Simulation summary

Within DFT-r2SCAN, BaMgGa2Al (I-4m2) is found to have a lowest zone-center optical phonon frequency (negative if imaginary) of 98.34 1/cm. Within MACE-MPA-0 (machine-learned potential), Ag2Ru5 (I4/mmm) is found to have an isotropic shear modulus μ (Hill approximation) of 94.13 GPa, a polycrystalline Young's modulus (Hill) of 240.2 GPa, an elastic constant C11 of 401.1 GPa, an elastic constant C12 of 63.07 GPa, an elastic constant C13 of 118.7 GPa and an elastic constant C33 of 233.3 GPa. Within DFT-r2SCAN, GaB2Sb3 (P3m1) is found to have a lowest zone-center optical phonon frequency (negative if imaginary) of 54.01 1/cm. Nb2Ag (I4/mmm) was studied in DFT-HSE06, where its volume equals 17.7 Å³/atom. Within DFT-PBEsol, BaAgBr6 (R-3m) is found to have a lowest zone-center optical phonon frequency (negative if imaginary) of 12.71 1/cm. Within DFT (LDA), ideal β-cristobalite GeO2 is found to have a volume of 19.9 Å³/atom. When GeO2 (P42/mnm) is measured, the volume is 9.21 Å³/atom (diffraction). KCdSbCl6 (P312) ((0001) plane strained biaxially by -1%) was studied in HISS+SOC, where its computed band gap equals 4.39 eV. Al2TeSSe (Cc) was studied in DFT-PBEsol, where its lowest zone-center optical phonon frequency (negative if imaginary) equals 49.34 1/cm, its mean electronic dielectric constant ε_∞ equals 5.739 and its long-wavelength index of refraction (isotropic average) equals 2.396. Ba3Y2S6 (I4/mmm) was studied in vdW-DF2, where its E_f equals -2.47 eV per atom. Cs2CaO2 (P-3m1) was studied in DFT-r2SCAN, where its average electron effective mass equals 0.54 mₑ. TaNbAsP (Pmm2) ((001) plane strained biaxially by -3%) was studied in DFT-r2SCAN, where its lowest zone-center optical phonon frequency (negative if imaginary) equals 67.92 1/cm. Within DFT-PBEsol, LiY4Zn2Al (R-3m) is found to have an intrinsic resistivity at 300 K of 94.9 μΩ·cm.